{"compound": "Ir6SrSi4", "space_group": "P-6m2", "method": "r2SCAN", "volume [Å^3/atom]": 14.9}
{"compound": "MgHfS3O12", "space_group": "R3c", "method": "r2SCAN", "volume [Å^3/atom]": 14.5}
{"compound": "Bi4SbS7", "space_group": "Cm", "method": "r2SCAN+rVV10", "volume [Å^3/atom]": 25.4}
{"compound": "Th2CN", "space_group": "P4/mmm", "system": "non-spin-polarized", "method": "r2SCAN", "volume [Å^3/atom]": 18.4}
{"compound": "RhKRb2Cl6", "space_group": "P-3m1", "method": "HSEsol", "volume [Å^3/atom]": 32.2}
{"compound": "Ga6S7", "space_group": "P2_1/m", "method": "r2SCAN+rVV10", "volume [Å^3/atom]": 18.8}
{"compound": "Cd5Au3Sr2", "space_group": "Cmc2_1", "method": "r2SCAN+rVV10", "volume [Å^3/atom]": 23.6}
{"compound": "aluminum monotelluride (AlTe)", "space_group": "P6_3/mmc", "method": "r2SCAN+rVV10", "volume [Å^3/atom]": 31.4}
{"compound": "BiSn8Zn7As16", "space_group": "I-4", "method": "HSEsol", "volume [Å^3/atom]": 25.7}
{"compound": "SrCO", "space_group": "I4mm", "method": "r2SCAN", "volume [Å^3/atom]": 16.2}
{"compound": "Mg2GeSiN4", "space_group": "Pmn2_1", "method": "r2SCAN+rVV10", "volume [Å^3/atom]": 11.1}
{"compound": "Ta2SrBa3O9", "space_group": "P6_3/mmc", "method": "r2SCAN", "volume [Å^3/atom]": 16.6, "expt.": "volume = 16.34 Å³/atom (diffraction)"}
{"compound": "MnCo8", "space_group": "I4/mmm", "method": "r2SCAN", "volume [Å^3/atom]": 11.2}
{"compound": "Al2Fe21B6", "space_group": "Fm-3m", "method": "r2SCAN", "volume [Å^3/atom]": 10.5}
{"compound": "La2MgMoO6", "space_group": "P-1", "method": "r2SCAN", "volume [Å^3/atom]": 12.6}
{"compound": "CrMo24W7", "space_group": "Fm-3m", "method": "r2SCAN", "volume [Å^3/atom]": 15.6}
{"compound": "A15 AuNb3", "method": "r2SCAN+rVV10", "volume [Å^3/atom]": 17.6, "expt.": "volume = 17.56 Å³/atom (diffraction)"}
{"compound": "AsSeS5", "space_group": "P1", "method": "r2SCAN+rVV10", "volume [Å^3/atom]": 28.1}
{"compound": "Ni2KSi", "space_group": "Pmmn", "method": "r2SCAN", "volume [Å^3/atom]": 20.0}
{"compound": "PtGeAs", "space_group": "P2/m", "method": "r2SCAN", "volume [Å^3/atom]": 18.7}
{"compound": "Ca3Pt2", "space_group": "R-3", "method": "r2SCAN+rVV10", "volume [Å^3/atom]": 24.6}
{"compound": "chalcopyrite cadmium germanium phosphide", "method": "r2SCAN", "volume [Å^3/atom]": 22.5, "expt.": "volume = 22.15 Å³/atom (diffraction)"}
{"compound": "TiTaMo", "space_group": "C2/m", "method": "r2SCAN", "volume [Å^3/atom]": 16.7}
{"compound": "Ti3O", "space_group": "P-31c", "method": "r2SCAN+rVV10", "volume [Å^3/atom]": 13.4, "expt.": "volume = 13.72 Å³/atom (diffraction)"}
{"compound": "Nb8Ta2C9", "space_group": "C2", "system": "non-spin-polarized", "method": "r2SCAN", "volume [Å^3/atom]": 11.8}
{"compound": "Y2P4O13", "space_group": "C222_1", "method": "r2SCAN+rVV10", "volume [Å^3/atom]": 13.6, "expt.": "volume = 13.56 Å³/atom (diffraction)"}
{"compound": "melilite-type Be2Tm2GeO7", "method": "r2SCAN", "volume [Å^3/atom]": 10.6}
{"compound": "SnHgAg2Se3S", "space_group": "P1", "method": "r2SCAN+rVV10", "volume [Å^3/atom]": 26.2}
{"compound": "SnPrGe", "space_group": "Cmcm", "method": "r2SCAN+rVV10", "volume [Å^3/atom]": 26.0}
{"compound": "MnPt6Sb", "space_group": "P4/mmm", "method": "r2SCAN", "volume [Å^3/atom]": 15.8}
{"compound": "AlGa2Fe6", "space_group": "Cm", "method": "r2SCAN", "volume [Å^3/atom]": 12.4}
{"compound": "Zr2Se2S", "space_group": "C2/m", "method": "r2SCAN", "volume [Å^3/atom]": 22.2}